Simulation summary

HSE06 run on GaSm₃O₆ (space group Cmc2₁) (remark: 4f levels left out) finished: theoretical direct gap Eg^dir = 5.47 eV, theoretical band gap with SOC = 5.31 eV
HSE06 run on LiGe₂N₃ (space group Cmc2₁) finished: theoretical direct gap Eg^dir = 4.38 eV, theoretical band gap with SOC = 4.37 eV; vs measured: band gap = 3.9 eV (powder, diffuse reflectance), optical gap = 3.9 eV (at room temperature, by diffuse reflectance, on a powder)
HSE06 run on Tm₂Si₉B₃₆C (space group Cm) (remark: 4f levels left out) finished: theoretical direct gap Eg^dir = 2.11 eV, theoretical band gap with SOC = 1.87 eV
HSE06 run on DyCrO3 (space group Pnma) (remark: 4f levels left out) finished: theoretical direct gap Eg^dir = 4.50 eV; vs measured: band gap = 3.28 eV (powder, UV-Vis diffuse reflectance)
HSE06 run on NdRbS₂ (space group R3̄m) (remark: 4f levels left out) finished: theoretical direct gap Eg^dir = 3.63 eV, theoretical band gap with SOC = 3.07 eV
HSE06 run on Ag2CdSiTe3S (space group Cm) finished: theoretical direct gap Eg^dir = 1.20 eV, theoretical band gap with SOC = 1.08 eV
HSE06 run on RhIn₇Se₂₀ (space group P1) finished: theoretical direct gap Eg^dir = 1.77 eV
HSE06 run on InSiTe₃ (space group P3̄1m) finished: theoretical direct gap Eg^dir = 1.20 eV
HSE06 run on CdBeGe₂P₄ (space group I4̄) finished: theoretical direct gap Eg^dir = 2.01 eV, theoretical band gap with SOC = 1.69 eV
HSE06 run on Bi₃LuO₆ (space group R3̄) finished: theoretical direct gap Eg^dir = 3.68 eV, D_calc = 8.68 g/cm^3, energy relative to competing phases = 66 meV per atom
HSE06 run on NaNbO3 (space group R3c) finished: theoretical direct gap Eg^dir = 4.32 eV; vs measured: NaNbO3 (Pbcm): smallest direct gap = 4.45 eV (295 K, spectroscopic ellipsometry)
HSE06 run on Sc₅Gd₃O₁₂ (space group Ia3̄d) finished: theoretical direct gap Eg^dir = 5.57 eV
HSE06 run on Ru₂Sr₄O₉ (space group P321) finished: theoretical direct gap Eg^dir = 2.76 eV
HSE06 run on AgPtTeO6 (space group C2/c) finished: theoretical direct gap Eg^dir = 1.37 eV
r²SCAN+U run on CoAc₃O₆ (space group Cmc2₁) finished: theoretical direct gap Eg^dir = 1.93 eV
HSE06 run on Ga₂Sr₃O₆ (space group I4/mmm) finished: theoretical direct gap Eg^dir = 3.57 eV, theoretical band gap with SOC = 2.85 eV